DFT results

| Formula | Space group | System | Theory | Remark | Result | experiment |
|---|---|---|---|---|---|---|
| hexagonal BaSi2SrZn2 | P-6m2 | - | PBEsol | - | V/N 24.5 Å^3/atom | - |
| triclinic Cl2FeN3SSe | P-1 | - | rev-vdW-DF2 | doubtful | V/N 18.0 Å^3/atom | - |
| IrNi4Ag | P3m1 | - | PBEsol | - | magnetic moment 0.48 μ_B/atom | - |
| MgBe3Se4 | P-43m | -3% biaxial strain in the (001) plane | B1WC | - | theoretical E_g^dir 3.305 eV; strain energy 12.53 meV per atom; mean in-plane normal stress in the tension-positive convention -3.601 GPa | - |
| orthorhombic Ga6Zr5 | Cmmm | - | PBEsol | - | theoretical E_gap 0.00 eV | - |
| monoclinic AlMo12Ti | P2/m | P = 12 GPa | r2SCAN | - | V/N 14.9 Å^3/atom | - |
| tetragonal In2Pt5Sc | I4/mmm | (001) biaxial strain, ε = +0.75% | r2SCAN | - | density of states N(E) averaged over approximately E_F ± 0.2 eV 0.253 states/eV per atom; strain energy 1.181 meV per atom; mean in-plane normal stress in the tension-positive convention 1.563 GPa | - |
| Rb2MoBr5I | I4mm | - | HSE06 | - | magnetic moment 0.22 μ_B/atom | - |
| monoclinic Co4Cu5Ni | Cm | +2.4% equibiaxial strain in (100), other strain components zero | PBEsol | - | ⟨d_NN⟩ 2.438 Å; shortest Ni–neighbor distance in the first coordination shell 2.453 Å; longest center-to-vertex distance in the Ni coordination polyhedron 2.572 Å | - |
| orthorhombic Au6InSb | Pmm2 | - | HISS+SOC | doubtful: the k-mesh, or the interpolation on it, may be too coarse | density of states N(E) averaged over approximately E_F ± 0.2 eV 0.240 states/eV per atom | - |
| inverse perovskite Ca3OSn | - | P = 2 GPa | r2SCAN | - | V/N 21.8 Å^3/atom | Ca3OSn (Pm-3m) at ambient pressure: volume 22.59 Å³/atom (diffraction) |
| Ba4Zn6TlCdSn8 | I-42m | - | PET-OMat-S (machine-learned potential) | - | C44 22.12 GPa; polycrystalline Poisson's ratio ν (Hill average) 0.307; longitudinal wave velocity of the polycrystalline aggregate 3.105 km/s; isotropic aggregate V_S 1.639 km/s; Debye temperature from elastic constants 180.2 K | - |